First-principles data

With hybrid DFT (HSE06), we obtain for S substituting for Cl (12-fold site) in Ba2SrCl6 in P-62m (2.78% S) a calculated widest gap in the density of states around EF of 2.739 eV, a calculated gap between the highest occupied and lowest unoccupied levels of 1.969 eV, a net spin magnetization integrated over the cell of 1 Bohr magnetons and a maximum atom-resolved spin moment of 0.784 Bohr magnetons.
Calculations on a neutral Cd monovacancy (V_{Cd}) (next to 2 S and 2 Se) in Cd₂Zn₄S₅Se in Cm, monoclinic (calculated in a cell of 36 atoms) with hybrid DFT (HSE06) yield a calculated widest gap in the density of states around EF of 1.760 eV and a calculated gap between the highest occupied and lowest unoccupied levels of 1.760 eV.
Calculations on Mn3PtS8 in R-3m with PBEsol0 yield a calculated widest gap in the density of states around EF of 0.707 eV, a calculated gap between the highest occupied and lowest unoccupied levels of 0.707 eV and a maximum atom-resolved spin moment of 3.520 Bohr magnetons.
With TPSSh, we obtain for a neutral Mg antisite on the Se site (Mg_{Se}) in MgSe₂ in R-3m, rhombohedral (calculated in a cell of 24 atoms) (remark: doubtful) a calculated widest gap in the density of states around EF of 0.421 eV and a calculated gap between the highest occupied and lowest unoccupied levels of 0.421 eV.
Calculations on Sb on the Se site (Sb_{Se}) (6-fold site) in BaMnZnSe₃ in Cmcm, orthorhombic (on 1 of 18 sublattice sites) with r2SCAN50 (remark: not the ground state; doubtful) yield a calculated widest gap in the density of states around EF of 2.664 eV and a calculated gap between the highest occupied and lowest unoccupied levels of 2.664 eV.
With hybrid DFT (HSE06), we obtain for Li on the Pd site (Li_{Pd}) in pyrite-type PdN₂ (on 1 of 16 sublattice sites) a calculated widest gap in the density of states around EF of 0.298 eV and a calculated gap between the highest occupied and lowest unoccupied levels of 0.000 eV.
Calculations on B on the Ge site (B_{Ge}) in stannite-type Cu₂ZnGeS₄ (on 1 of 4 sublattice sites) with hybrid DFT (HSE06) yield a calculated widest gap in the density of states around EF of 1.800 eV and a calculated gap between the highest occupied and lowest unoccupied levels of 0.000 eV. Measurements on undoped Cu2ZnGeS4 (stannite, I-42m) find a band gap of 2.25 eV (300 K, direct).
With DD-r2SCANH, we obtain for a neutral Zn-on-Be antisite (site 3 of 5) in Be5Zn5S8Te2 in Cm (40-atom cell) a calculated widest gap in the density of states around EF of 2.352 eV and a calculated gap between the highest occupied and lowest unoccupied levels of 2.352 eV.
Calculations on Sn on the Bi site (Sn_{Bi}) in MnBiNbO₅ in P1, triclinic (on 1 of 4 sublattice sites) with HSEsol yield a calculated widest gap in the density of states around EF of 2.528 eV, a calculated gap between the highest occupied and lowest unoccupied levels of 2.528 eV, a net spin magnetization integrated over the cell of 1 Bohr magnetons and a maximum atom-resolved spin moment of 4.361 Bohr magnetons.
With hybrid DFT (HSE06), we obtain for a neutral Ba vacancy in BaSe3 in Pc (32-atom cell) a calculated widest gap in the density of states around EF of 1.294 eV and a calculated gap between the highest occupied and lowest unoccupied levels of 0.000 eV. In the lab, undoped BaSe3 (P-421m) shows a band gap of 1.6 eV (powder, optical absorption edge).
Calculations on Rh on the Si site (Rh_{Si}) (site 3 of 3) in HP2-SiS₂ in P2₁/c, monoclinic (on 1 of 12 sublattice sites) with r2SCAN+D3(BJ) (remark: doubtful) yield a calculated widest gap in the density of states around EF of 0.898 eV.
With DD-PBE0, we obtain for wurtz-stannite Cu₂HgSiS₄ a calculated widest gap in the density of states around EF of 1.369 eV and a calculated gap between the highest occupied and lowest unoccupied levels of 1.369 eV.
With r2SCAN+D4, we obtain for InGa₂PAs₂ in P3m1, trigonal a calculated widest gap in the density of states around EF of 0.366 eV and a calculated gap between the highest occupied and lowest unoccupied levels of 0.366 eV.
Calculations on Sr substituting for Mg in MgVI4 in R-3m (1 in 4) with HSE06+D3(BJ) yield a calculated widest gap in the density of states around EF of 3.695 eV, a calculated gap between the highest occupied and lowest unoccupied levels of 3.695 eV, a net spin magnetization integrated over the cell of 12 Bohr magnetons and a maximum atom-resolved spin moment of 2.851 Bohr magnetons.
Calculations on substitutional S (S_{B}) (7-fold site) in α-rhombohedral B (8.33% S-doped) with hybrid DFT (HSE06) yield a calculated widest gap in the density of states around EF of 0.481 eV, a calculated gap between the highest occupied and lowest unoccupied levels of 0.470 eV, a net spin magnetization integrated over the cell of 1 Bohr magnetons and a maximum atom-resolved spin moment of 0.311 Bohr magnetons. Measurements on undoped B (β-rhombohedral, R-3m) find a band gap of 1.5 eV (approximate).
Calculations on P on the S site (P_{S}) in Lu₂S₂Te in Immm, orthorhombic (on 1 of 10 sublattice sites) with DD-r2SCANH yield a calculated widest gap in the density of states around EF of 1.518 eV, a calculated gap between the highest occupied and lowest unoccupied levels of 0.758 eV, a net spin magnetization integrated over the cell of 1 Bohr magnetons and a maximum atom-resolved spin moment of 0.473 Bohr magnetons.
Calculations on Sc on the Fe site (Sc_{Fe}) in LiLa₂FeO₆ in R-3, rhombohedral (on 1 of 4 sublattice sites) with hybrid DFT (HSE06) (remark: not the ground state) yield a calculated widest gap in the density of states around EF of 1.772 eV, a calculated gap between the highest occupied and lowest unoccupied levels of 0.000 eV, a net spin magnetization integrated over the cell of 7 Bohr magnetons and a maximum atom-resolved spin moment of 2.783 Bohr magnetons.
With DFT (LDA), we obtain for Mg₂Cd₃ZnSe₆ in Cm, monoclinic a calculated widest gap in the density of states around EF of 1.013 eV and a calculated gap between the highest occupied and lowest unoccupied levels of 1.013 eV.
Calculations on Bi on the Ti site (Bi_{Ti}) in TiSe₂O₆ in R3, rhombohedral (on 1 of 4 sublattice sites) with r2SCAN+D3(BJ) yield a calculated widest gap in the density of states around EF of 2.195 eV and a calculated gap between the highest occupied and lowest unoccupied levels of 0.026 eV.
With hybrid DFT (HSE06), we obtain for S substituting for O (site 5 of 8) in BaHf2O5 in C2/m (1 in 30) a calculated widest gap in the density of states around EF of 4.168 eV and a calculated gap between the highest occupied and lowest unoccupied levels of 4.168 eV.
Calculations on In₃P₂As in Pmm2, orthorhombic with HSE03 yield a calculated widest gap in the density of states around EF of 0.836 eV and a calculated gap between the highest occupied and lowest unoccupied levels of 0.836 eV.
Calculations on wurtzite-derived MgGeN₂ with DFT (LDA) yield a calculated widest gap in the density of states around EF of 2.960 eV and a calculated gap between the highest occupied and lowest unoccupied levels of 2.960 eV. Measurements on MgGeN2 (Pna21) find a band gap of 4.28 eV (film, optical transmittance).
Calculations on ordered Mg₀.₂Hg₀.₂Zn₀.₆Te in Cm, monoclinic with hybrid DFT (HSE06) yield a calculated widest gap in the density of states around EF of 1.341 eV and a calculated gap between the highest occupied and lowest unoccupied levels of 1.341 eV.
With hybrid DFT (HSE06), we obtain for P on the Cu site (P_{Cu}) in chalcopyrite CuAlS₂ (on 1 of 8 sublattice sites) a calculated widest gap in the density of states around EF of 2.184 eV and a calculated gap between the highest occupied and lowest unoccupied levels of 2.184 eV. Experimentally, undoped CuAlS2 (chalcopyrite, I-42d) has a band gap of 3.49 eV.